Simulation summary

We ran DFT (LDA) on 1T-hafnium(IV) selenide (+0.8% strain applied along the [1-100] axis) and found that its atomic volume is 23.3 Å³ per atom.
We ran DFT-PBEsol on Mg3SSeTe [Cm] and found that its directionally averaged hole effective mass (harmonic mean) is 0.677 m_0, its Hill shear modulus is 14.69 GPa, its VRH Young's modulus is 39.82 GPa, its Hill-averaged Poisson ratio is 0.356 and its isotropic aggregate V<sub>P</sub> is 4.531 km/s.
We ran DFT-r2SCAN on HfMoSi<sub>2</sub>C<sub>4</sub> [P3m1] (biaxially strained by +1% in the (0001) plane) and found that its min. optical phonon freq. at Γ (imag. as negative) is 47.08 cm⁻¹.
We ran DFT-r2SCAN on Al<sub>8</sub>P<sub>5</sub>Sb<sub>3</sub> [Pm] (biaxially strained by +2.25% in the (010) plane) and found that its theoretical lowest direct band-gap energy E<sub>dir</sub> is 0.832 eV.
We ran DFT-PBEsol on YZrBi [P4/nmm] (remark: without LO-TO splitting) and found that its highest phonon wavenumber at q = 0 (without LO–TO splitting) is 223 cm⁻¹.
When Rh<sub>2</sub>Sn<sub>3</sub>Pb [Fmm2] (under 3 GPa) is calculated with DFT-r2SCAN, the theoretical band gap is 0.00 eV.
We ran r2SCAN0 on ScNaS<sub>2</sub> [R-3m] and found that its atomic volume is 19.9 Å³ per atom.
We ran r2SCAN+SOC on YCu4Al2 [I4/mmm] and found that its density of states within about 0.2 eV of the Fermi energy is 0.364 states/eV per atom.
When BaO<sub>4</sub>Br<sub>2</sub> [Ccce] is calculated with rMGGAC, the theoretical lowest direct band-gap energy E<sub>dir</sub> is 2.674 eV.
When face-centered cubic iridium is calculated with PET-OMAD-S (machine-learned potential), the Hill shear modulus is 260.1 GPa, the VRH Young's modulus is 637.1 GPa, the elastic stiffness constant C<sub>11</sub> is 675.4 GPa, the elastic stiffness constant C<sub>12</sub> is 240.9 GPa, the elastic stiffness constant C<sub>44</sub> is 293.4 GPa and the Hill-averaged Poisson ratio is 0.225. As measured, it has a shear modulus of 200 GPa, a Young's modulus of 527 GPa (fcc, 293 K, dynamic), a C11 of 580 GPa (single crystal, 300 K), a C12 of 242 GPa (fcc, 298 K), a C44 of 270 GPa (0 K) and a Poisson's ratio of 0.26 (fcc, 293 K).
When YHBr<sub>2</sub> [P6<sub>3</sub>/mmc] is calculated with HSE06+D3(BJ), the formation energy is -1.91 eV per atom.
We ran DFT (LDA) on burnt lime [F-43m] and found that its formation energy is -3.09 eV per atom. When CaO (Fm-3m) is measured, the formation enthalpy is -635 kJ/mol (298 K, Kubaschewski thermochemical tables).
We ran PET-OMat-S (machine-learned potential) on TiNbCN [P2<sub>1</sub>/m] and found that its atomic volume is 10.6 Å³ per atom.
When L21 GdPd<sub>2</sub>In (biaxially strained by +2% in the (001) plane) is calculated with DFT-PBEsol, the density of states within about 0.2 eV of the Fermi energy is 0.593 states/eV per atom, the average v<sub>F</sub> is 5.878 10⁵ m/s, the spin polarization near the Fermi level is -2.33 %, the largest local magnetic moment (spin contribution) is 7.001 Bohr magnetons, the energy relative to the unstrained structure is 5.157 meV/atom and the average in-plane normal stress (+ tensile, − compressive) is 2.253 GPa.
We ran DFT-r2SCAN on HfAuAl [F-43m] and found that its formation energy is -0.62 eV per atom.
When Cu<sub>2</sub>CoI<sub>4</sub> [I-42m] is calculated with DFT-HSE06, the formation energy is -0.58 eV per atom.